Calculated properties

When BaSrF2Cl2 in Imma is calculated with PBE+D3(BJ) (remark: doubtful: it includes the strain energy of another functional's geometry), the formation energy is -3.39 eV per atom.
We ran PET-MAD-S 1.6 (machine-learned potential) on Si2CGe in Pmc21 and found that its formation energy is 0.18 eV per atom.
When AgSn2 in I4/mmm is calculated with DFT-PBE, the formation energy is 0.08 eV per atom.
We ran MACE-MPA-0 (machine-learned potential) on D019 MoCo3 and found that its formation energy is -0.04 eV per atom. In the lab, it shows a formation enthalpy of -21.2 kJ/mol (298 K, solid-electrolyte emf data).
When TlAlSSe in R3m is calculated with DFT (r2SCAN) (remark: doubtful: it includes the strain energy of another functional's geometry), the formation energy is -0.85 eV per atom.
When Ta2NbVO10 in Pm is calculated with DFT (LDA) (remark: doubtful: it includes the strain energy of another functional's geometry), the formation energy is -2.95 eV per atom.
When CuPt-type Ga2AsSb is calculated with PET-OMat-S (machine-learned potential), the formation energy is -0.21 eV per atom.
When PdTa2S4TeSe in Cm is calculated with PBE+D3(BJ), the formation energy is -0.79 eV per atom.
When Cd2HgSTe2 in Imm2 is calculated with DFT-PBEsol, the formation energy is -0.33 eV per atom.
We ran SevenNet-0 (machine-learned potential) on HfZrO4 in P2_1/m and found that its formation energy is -3.43 eV per atom.
We ran vdW-DF-cx on TaNb2CN2 in Immm (remark: doubtful: it includes the strain energy of another functional's geometry) and found that its formation energy is -1.03 eV per atom.
We ran DFT-PBEsol on Cd4Te3Se in P6_3mc and found that its formation energy is -0.40 eV per atom.
When Mg2Zn2STe3 in Pmm2 is calculated with PET-MAD-S 1.6 (machine-learned potential), the formation energy is -0.92 eV per atom.
When a sheet of sudovikovite (PtSe2) (1 layer) is calculated with DFT (LDA) (remark: doubtful: it includes the strain energy of another functional's geometry), the formation energy is -0.31 eV per atom.
When HgZrS3 in R-3c is calculated with DFT-PBE, the formation energy is -0.90 eV per atom.
When SrCa3Hg2Sn2 in P-4m2 is calculated with BLYP, the formation energy is -0.70 eV per atom.
When CoNiGeSi in P2_1 is calculated with DFT (r2SCAN) (remark: doubtful: it includes the strain energy of another functional's geometry), the formation energy is -0.24 eV per atom.
When a sheet of HgGeBr5Cl is calculated with PBE+D3 (remark: doubtful: it includes the strain energy of another functional's geometry), the formation energy is -0.58 eV per atom.
When In5GaP3As3 in Cm is calculated with DFT-PBE, the formation energy is -0.26 eV per atom.
We ran DFT-PBE on RuNiAl2 in P4/mmm (remark: doubtful: it includes the strain energy of another functional's geometry) and found that its formation energy is -0.69 eV per atom.
We ran revPBE on YIn3O6 in Pm (remark: doubtful: it includes the strain energy of another functional's geometry) and found that its formation energy is -1.81 eV per atom.
We ran rev-vdW-DF2 on HfPtS2Te2 in Pm and found that its formation energy is -0.77 eV per atom.
When Cd3HgTe4 in Cm is calculated with PBEsol+D3(BJ) (remark: doubtful: it includes the strain energy of another functional's geometry), the formation energy is -0.21 eV per atom.
When HfGe3Si4O16 in P1 is calculated with DFT-PBEsol, the formation energy is -2.43 eV per atom.